## YZrFe4 in F-43m, #216
PET-OMat-S (machine-learned potential) results
volume: 15 Å³ per atom

## PbSiP2 in P3m1, #156, at 8 GPa
optB88-vdW results
volume: 22 Å³ per atom

## Pt3Zn3Sb2 in Pmm2, at 2 GPa
optB88-vdW results
remark: doubtful: it relaxed to a cell whose proportions differ from the given one's by over 8%
volume: 18 Å³ per atom

## LiInCo4Se8 in F-43m, #216
r2SCAN results
volume: 20 Å³ per atom

## HfZrSi2O8 in I-4m2, #119, -1% biaxial strain in the (110) plane
MACE-MPA-0 (machine-learned potential) results
volume: 11 Å³ per atom

## Hg7S2Se5 in R3m, #160
rev-vdW-DF2 results
volume: 30 Å³ per atom

## cubic GeSe
LDA results
volume: 21 Å³ per atom
lab value: GeSe (Pnma): volume = 22.91 Å³/atom (diffraction)

## TaOS in Cmmm, #65, at 2 GPa
PET-OMat-S (machine-learned potential) results
volume: 15 Å³ per atom

## KNaTiO3 in C2/c, #15, +3% uniaxial strain along [010]
PET-OMAD-S (machine-learned potential) results
volume: 14 Å³ per atom

## MnV2O4 in Fd-3m
PBEsol results
remark: not the ground state
volume: 11 Å³ per atom
lab value: volume = 11.04 Å³/atom (diffraction)

## L10 FePd
MACE-MPA-0 (machine-learned potential) results
volume: 14 Å³ per atom

## Cd2NiWO6 in R-3, #148
PBE+U results
volume: 12 Å³ per atom